r2SCAN+rVV10 run on MoO3 [#161] finished: formation energy = -2.1 eV per atom; vs observed: MoO3 (Pnma): formation enthalpy = -753.6 kJ/mol
r2SCAN+rVV10 run on KCuO [#139] finished: formation energy = -1.1 eV per atom
r2SCAN+rVV10 run on AgScTiS4 [#74] finished: formation energy = -1.5 eV per atom
DFT (r2SCAN) run on OsRh2Ir2 [#12] finished: formation energy = 0.0 eV per atom
DFT (PBEsol) run on Ti3AlC2 [#194] finished: formation energy = -0.8 eV per atom
r2SCAN+rVV10 run on GaAlSb2 [I-42d] finished: formation energy = -0.2 eV per atom
DFT (r2SCAN) run on BaPbTi2O6 [#107] finished: formation energy = -3.0 eV per atom
DFT (r2SCAN) run on TmCuGe [#186] finished: formation energy = -0.8 eV per atom
DFT (r2SCAN) run on FeB-type HfSi finished: formation energy = -0.9 eV per atom; vs observed: formation enthalpy = -34 kcal/mol, or -0.737 eV/atom (298 K, listed as formation energy)
DFT (r2SCAN) run on Mg2Zr3As5 [#12] finished: formation energy = -1.0 eV per atom
DFT (r2SCAN) run on AgAlGe2O6 [C2/c] finished: formation energy = -1.9 eV per atom
DFT (r2SCAN) run on CrB-type HfAl finished: formation energy = -0.5 eV per atom; vs observed: formation enthalpy = -79.79 kJ/mol (direct synthesis calorimetry)